DFT results

tetragonal intermetallic AuAl8 in I4/mmm, tetragonal, (110)-oriented surface, slab thickness = 12.0 Å | GAM | E_vac − E_F 4.40 eV
orthorhombic Pt3Si (platinum silicide) in Pnma, orthorhombic, Ga_{Si} center, 1/8 substitution | N12 | density of states within about 0.4 eV of the Fermi energy 0.337 states/eV per atom
monoclinic Zn4Be2SeTe5 in Cm, monoclinic, Li_{Zn} center (site 4 of 4), 1/12 substitution | MACE-MPA-0 (machine-learned potential) | substitution energy -0.26 eV
trigonal LiCsTeCl6 in P312, trigonal, (11-20)-oriented surface, slab thickness = 9.9 Å | r2SCAN meta-GGA | avg. NN distance r_NN 2.519 Å | z_max − z_min of the slab's atomic positions 9.799 Å | minimum nearest-neighbour distance 2.194 Å
triclinic Cd6Pb2Se5Te3 in P1, triclinic | DFT-LDA | theoretical largest eigenvalue gap in the neighborhood of the Fermi level 0.605 eV | theoretical energy of the lowest unoccupied state relative to the highest occupied state 0.605 eV
monoclinic MgSnFeF6 (magnesium tin iron fluoride) in C2, monoclinic | HSE12s (remark: doubtful: the k-points may have missed a band edge, or a crossing of bands) | theoretical band gap 4.45 eV
hexagonal intermetallic RuCo4Cu9 in P-6m2, hexagonal | MACE-MPA-0 (machine-learned potential) | elastic stiffness coefficient c44 46.95 GPa | ν_H 0.341
VMoN in P4/nmm, (100) surface, 5.8 Å film | vdW-DF2 | density of states within about 0.2 eV of the Fermi energy 0.790 states/eV per atom
rhombohedral CuPt3Co4O8 (copper platinum cobalt oxide) in R-3m, rhombohedral | DFT (PBEsol) (remark: doubtful) | density of states within about 0.4 eV of the Fermi energy 0.423 states/eV per atom
cubic intermetallic PdHg in P213, cubic | PET-MAD-S 1.6 (machine-learned potential) | volume per atom 18.1 Å³/atom; vs expt.: PdHg (P4/mmm): volume 16.91 Å³/atom (diffraction)
hexagonal Zr2PbC (zirconium lead carbide) in P63/mmc, hexagonal, neutral Va_{C} center, 32-atom simulation cell, with respect to the elemental phases | r2SCAN meta-GGA | defect formation enthalpy ΔH_f 3.40 eV
MgZn4S4Se in Imm2, (100) surface, 3.9 Å film | HSEsol | theoretical direct band gap 3.671 eV
hexagonal intermetallic TaSn2 in P6422, hexagonal, (0001)-oriented surface, slab thickness = 9.8 Å | r2SCAN meta-GGA | avg. NN distance r_NN 2.827 Å | z_max − z_min of the slab's atomic positions 7.878 Å | minimum nearest-neighbour distance 2.746 Å
monoclinic MgK2GeS4 in C2, monoclinic, (100)-oriented surface, slab thickness = 3.5 Å | r2SCAN meta-GGA | IP 5.75 eV
orthorhombic La2AlSi (lanthanum aluminum silicide) in Amm2, orthorhombic, (010)-oriented surface, slab thickness = 4.5 Å | HISS+SOC (remark: doubtful: it includes the strain energy of another functional's geometry) | surface energy per unit area 1.14 J m-2
orthorhombic intermetallic Mn4Pd3Ni in Fmmm, orthorhombic | DFT (PBEsol) (remark: doubtful: a reported test of magnetic order or of stability may not show what is said of it) | net spin moment 2.17 μB per atom
PbSb2O6-type MnSb2O6, (11-20)-oriented surface, slab thickness = 10.4 Å | SevenNet-l3i5 (machine-learned potential) | surface energy per unit area 1.18 J m-2
rhombohedral Ga6AlN7 (gallium aluminum nitride) in R3m, rhombohedral, Ge_{Ga} center (site 5 of 6), 16.7% Ge doping | rev-vdW-DF2 | theoretical energy of the lowest unoccupied state relative to the highest occupied state 0.000 eV
tetragonal intermetallic IrRhCo2 in I-4m2, tetragonal | HSEsol | theoretical band gap 0.00 eV
Ba5Ta4O15 in P-3m1, Bi substituting for Ta (3-fold site), 1 in 4 | r2SCAN meta-GGA | unit-cell parameter a 5.842 Å | c lattice constant 11.92 Å | avg. dopant–NN distance (3 neighbors) 1.994 Å | relative change in volume per atom 2.106 %
La3BiSe2 in P-3m1, (10-10) surface, 3.8 Å film | SCAN+rVV10 (remark: doubtful) | E_vac − E_F 3.98 eV
rhombohedral FeMgC2O6 in R-3, rhombohedral, Al_{Fe} center, 1/4 substitution | HSE06 hybrid DFT | density of states within about 0.4 eV of the Fermi energy 0.090 states/eV per atom | spin polarisation near the Fermi level -99.86 % | M_tot per cell 11 Bohr magnetons | largest atomic spin magnetic moment 3.434 Bohr magnetons
tetragonal intermetallic IrRhCoAl3 in P4mm, tetragonal, (110)-oriented surface, slab thickness = 6.2 Å | HSEsol (remark: doubtful) | E_vac − E_F 4.88 eV
NaTlO2 in I41/amd | DFT (PBEsol) | volume per atom 13.5 Å³/atom
Lu3ScH4O4Se4 in Cm | DFT (PBEsol) | theoretical band gap 1.72 eV
epsilon-FeSi in P213, Na substituting for Fe, 1 in 16 | r2SCAN meta-GGA (remark: doubtful: the moment doesn't fit the electron count, so bands are partly filled on this k-mesh) | M_tot per cell 13.64 Bohr magnetons | largest atomic spin magnetic moment 1.891 Bohr magnetons
cubic Ga2La6NO in Fm-3m, cubic, neutral Va_{Ga} center, simulation box of 30 atoms | r2SCAN meta-GGA | average nearest-neighbor outward relaxation at the defect site 0.048 Å | largest displacement of a host atom 0.072 Å
Au3In4Sb2 in Immm | HSE06 hybrid DFT (remark: doubtful) | density of states within about 0.2 eV of the Fermi energy 0.241 states/eV per atom
KNaLiLaI6 in R3 | MACE-MPA-0 (machine-learned potential) | ΔH_f -1.55 eV atom⁻¹
TaNb2C3 in P4/nmm, (100) surface, 7.9 Å film | r2SCAN+SOC (remark: doubtful) | density of states within about 0.2 eV of the Fermi energy 0.377 states/eV per atom
Cd2ZnS3 in Pmn21, (100) surface, 8.0 Å film | GAM (remark: doubtful: it includes the strain energy of another functional's geometry) | surface energy per unit area 0.36 J m-2
orthorhombic Cu3Rh2CoZr3Si6 in F222, orthorhombic | r2SCAN meta-GGA | ΔH_f -0.72 eV atom⁻¹